Calculated properties

We ran r2SCAN on AgCl<sub>4</sub>Cs<sub>5</sub> in I4/mmm and found that its softest optical mode frequency at q = 0 (negative if unstable) is 14.95 cm⁻¹.

We ran PBEsol on zinc-blende CdSe in F-43m and found that its highest Gamma-point phonon wavenumber of the calculated cell is 166.7 cm⁻¹.

When InS<sub>3</sub>Sb in Cmc2<sub>1</sub> (uniaxial strain ∥ [010]: -2.4%) is calculated with rVV10 (remark: without LO-TO splitting), the highest phonon wavenumber at q = 0 (without LO–TO splitting) is 293 cm⁻¹.

When Pt2Cu5Ni in I4/mmm is calculated with PBEsol, the K<sub>0</sub> is 207 GPa.

We ran mBEEF on AsCs<sub>8</sub>I<sub>2</sub>P in C2/m (remark: doubtful: the gap is so narrow that the bands may be inverted) and found that its harmonic average of the effective mass of holes over crystal directions is 2.432 mₑ.

When S<sub>3</sub>Se<sub>3</sub>SiSn<sub>2</sub> in P3m1 is calculated with LDA, the V/N is 22.0 Å³/atom.

We ran WC on Br<sub>5</sub>GaK<sub>4</sub> in I4 (biaxial ε<sub>∥</sub> = +2%, (001) plane) and found that its E<sub>strain</sub> is 3.303 meV/atom and its average of the two in-plane principal stresses (tension taken as positive) is 0.719 GPa.

When N<sub>2</sub>SnSr in I-42d is calculated with GLLB-SC, the electron effective mass is 0.30 mₑ.

When AgMo<sub>3</sub> in P2/m is calculated with AM05, the V/N is 15.6 Å³/atom.

When CrMn<sub>3</sub>Ta<sub>2</sub> in R-3m is calculated with SevenNet-0 (machine-learned potential), the heat of formation is -0.26 eV atom⁻¹.

When Cs<sub>2</sub>Pd<sub>3</sub>Se<sub>4</sub> in Fmmm is calculated with AM05, the V/N is 30.0 Å³/atom.

When InAl2NAs2 in Cm is calculated with HSE06, the K<sub>0</sub> is 91 GPa.

We ran PBEsol+D3(BJ) on AgAu<sub>2</sub>Cl<sub>6</sub>K<sub>3</sub> in C2/m (remark: doubtful: it includes the strain energy of another functional's geometry) and found that its heat of formation is -1.07 eV atom⁻¹.

When Ba2AlGa3Se8 in Pm is calculated with PET-OMat-S (machine-learned potential), the heat of formation is -1.15 eV atom⁻¹.

We ran HSE06@PBE on SrZn2P2 in P-3m1 (at 3 GPa) and found that its calculated E<sub>g</sub>^dir is 1.893 eV. Experimentally, SrZn2P2 (P-3m1) at ambient pressure has a smallest direct gap of 1.89 eV (powder, diffuse reflectance).

When alpha-SnS in Pnma (+2.4% biaxial strain in the (010) plane, other dimensions held) is calculated with PBEsol (remark: doubtful: it relaxed to a cell whose proportions differ from the given one's by over 8%), the E<sub>strain</sub> is 5.961 meV/atom and the average of the two in-plane principal stresses (tension taken as positive) is 1.542 GPa.

We ran PBEsol on Cd<sub>5</sub>Se<sub>8</sub>Sn<sub>3</sub> in R-3m (biaxial ε<sub>∥</sub> = -1.5%, (0001) plane) (remark: without LO-TO splitting) and found that its highest phonon wavenumber at q = 0 (without LO–TO splitting) is 157 cm⁻¹.

When BaPt4In in F-43m is calculated with PET-OMat-S (machine-learned potential), the Hill shear modulus is 32.27 GPa, the VRH Young's modulus is 88.80 GPa, the single-crystal elastic constant C11 is 164.9 GPa, the single-crystal elastic constant C12 is 96.15 GPa, the single-crystal elastic constant C44 is 30.95 GPa and the ν (Hill average) is 0.376.

When CrMo4 in R-3m is calculated with PBEsol, the calculated band gap is 0.00 eV.

When MgZnO2 in P-4m2 (+2% uniaxial strain along [001], other dimensions held) is calculated with HSE06, the calculated band gap is 3.59 eV. In experiments on Mg0.5Zn0.5O (alloy), the band gap is 4.5 eV (film).

When Hf3Pt2Au in P4/mmm is calculated with HSE06 (remark: without LO-TO splitting), the highest phonon wavenumber at q = 0 (without LO–TO splitting) is 144 cm⁻¹.

When Al<sub>3</sub>AsIn<sub>4</sub>Sb<sub>6</sub> in R3m is calculated with r2SCAN, the V/N is 31.7 Å³/atom.

We ran HSE06 on Cs3SO4Br in P-43m and found that its calculated band gap is 4.87 eV.

When Mn4TlAl in Cmmm is calculated with HSE06, the calculated band gap is 0.00 eV.

When CdMgSSe in Cm is calculated with r2SCAN, the electron effective mass is 0.20 mₑ.

When AuCaSnZn<sub>2</sub> in I4mm is calculated with HSE12s (remark: without LO-TO splitting), the highest phonon wavenumber at q = 0 (without LO–TO splitting) is 167 cm⁻¹.

When Zr2Rh3Si in R-3m is calculated with PET-OMat-S (machine-learned potential), the single-crystal elastic constant C44 is 46.21 GPa, the ν (Hill average) is 0.311, the polycrystalline P-wave velocity is 5.609 km s⁻¹, the S-wave velocity of the polycrystalline material is 2.937 km s⁻¹ and the Debye temperature Θ<sub>D</sub> from the average sound velocity is 386.9 K.

We ran rVV10 on CoFe<sub>3</sub>Ni<sub>2</sub> in P4/mmm and found that its DOS within ~0.2 eV of E<sub>F</sub> is 1.015 states/eV per atom, its spin polarization around the Fermi energy is -18.65 % and its largest on-site spin moment is 2.514 μB.

We ran rVV10 on ordered Hf<sub>0.5</sub>Zr<sub>0.5</sub>RuSb in P-4m2 (uniaxial strain ∥ [110]: +1.2%) and found that its V/N is 21.8 Å³/atom.

We ran vdW-DF2 on HKNaP in P3m1 and found that its Debye temperature Θ<sub>D</sub> from the average sound velocity is 258.2 K.

When antiperovskite SnY3C is calculated with r2SCAN, the mean free path of electrons at room temperature is 7.024 nm.

We ran HSE06 on Hf<sub>2</sub>Sn in I4/mmm and found that its DOS within ~0.2 eV of E<sub>F</sub> is 0.295 states/eV per atom and its mean Fermi velocity ⟨v<sub>F</sub>⟩ is 4.558 10⁵ m/s.